Benchmark for C5H16CdCl2O9P2 (P-1)

### Volume
| source | value | notes |
|---|---|---|
| r2SCAN+rVV10 | 10.2 Å³/atom | calculated |
| measured | 10.71 Å³/atom | 150 K, diffraction |